{"compound": "Cs2NaCoC6N6", "space_group": "Fm-3m, cubic", "system": "under biaxial strain of +1.2% in the (001) plane", "method": "GGA-PBEsol", "V/N [Å^3/atom]": 20.4}
{"compound": "ordered Zr0.5Ti0.5O2", "space_group": "Pmmm, orthorhombic", "system": "uniaxial strain ε = +1.2% along [010]", "method": "GGA-PBEsol", "V/N [Å^3/atom]": 11.7}
{"compound": "HgAl4P4Te", "space_group": "R3m, rhombohedral", "method": "HSE", "V/N [Å^3/atom]": 22.8}
{"compound": "C16H11BrO", "space_group": "P21/c, monoclinic", "experiment": "volume 10.64 Å³/atom (153 K, diffraction)", "method": "rVV10", "V/N [Å^3/atom]": 10.3}
{"compound": "ordered CoIr2Ga0.5Al0.5", "space_group": "P4/mmm, tetragonal", "method": "r2SCAN+rVV10", "V/N [Å^3/atom]": 13.2}
{"compound": "YScAu2Cd2", "space_group": "P4/mmm, tetragonal", "system": "under biaxial strain of +1.5% in the (110) plane", "method": "r²SCAN", "V/N [Å^3/atom]": 21.4}
{"compound": "Hf2ZrSnS8", "space_group": "C2/m, monoclinic", "method": "r2SCAN+D3(BJ)", "V/N [Å^3/atom]": 22.7}
{"compound": "TaNb2W4Ru", "space_group": "R-3m, rhombohedral", "method": "MACE-MPA-0 (machine-learned potential)", "V/N [Å^3/atom]": 16.5}
{"compound": "Ti2PtAl3", "space_group": "P63/mmc, hexagonal", "system": "under biaxial strain of +2% in the (0001) plane", "method": "EAM (force field)", "V/N [Å^3/atom]": 16.8}
{"compound": "Al2Te2S3", "space_group": "C2/m, monoclinic", "method": "rev-vdW-DF2", "V/N [Å^3/atom]": 25.8}
{"compound": "Cu2PbAs2", "space_group": "I-42d", "method": "r²SCAN", "V/N [Å^3/atom]": 21.7}
{"compound": "YZrSbO6", "space_group": "P-31m, trigonal", "method": "r²SCAN", "V/N [Å^3/atom]": 13.5}
{"compound": "Ca3La6BC2Sn3", "space_group": "C2/m, monoclinic", "method": "r²SCAN", "V/N [Å^3/atom]": 27.9}
{"compound": "IrRu5", "space_group": "Cmmm, orthorhombic", "system": "under biaxial strain of -2% in the (001) plane", "method": "GGA-PBEsol", "V/N [Å^3/atom]": 13.2}
{"compound": "Hf6SnBi2", "space_group": "P-62m", "system": "P-62m order with 42% unlike pairs", "method": "PET-MAD-S 1.6 (machine-learned potential)", "V/N [Å^3/atom]": 22.8}
{"compound": "MnNi5", "space_group": "P-62m", "system": "-1.5% biaxial strain in the (0001) plane", "method": "HSE12s", "remark": "doubtful", "V/N [Å^3/atom]": 12.6}
{"compound": "BaLa2Fe", "space_group": "R-3m, rhombohedral", "method": "PET-OMat-S (machine-learned potential)", "V/N [Å^3/atom]": 36.8}
{"compound": "Mg2HgSe2Te", "space_group": "Cmc21, orthorhombic", "method": "HSE", "V/N [Å^3/atom]": 29.3}
{"compound": "Mg4La4BiP3O2", "space_group": "Amm2, orthorhombic", "method": "GGA-PBEsol", "V/N [Å^3/atom]": 20.2}
{"compound": "Cs2ZnClI3", "space_group": "Immm", "method": "r²SCAN", "V/N [Å^3/atom]": 41.1}
{"compound": "Hf5Mo4Fe", "space_group": "P4/mmm", "method": "SevenNet-l3i5 (machine-learned potential)", "V/N [Å^3/atom]": 17.8}
{"compound": "SnGeSSe3", "space_group": "P3m1", "system": "+2.4% biaxial strain in the (0001) plane", "method": "rev-vdW-DF2", "remark": "doubtful: it relaxed to a cell whose proportions differ from the given one's by over 8%", "V/N [Å^3/atom]": 23.6}
{"compound": "MoSn2S6", "space_group": "P-31m, trigonal", "method": "r2SCAN+rVV10", "V/N [Å^3/atom]": 21.9}
{"compound": "Sr2CaSnO", "space_group": "P4/mmm, tetragonal", "method": "MACE-MPA-0+D3(BJ) (machine-learned potential)", "V/N [Å^3/atom]": 25.0}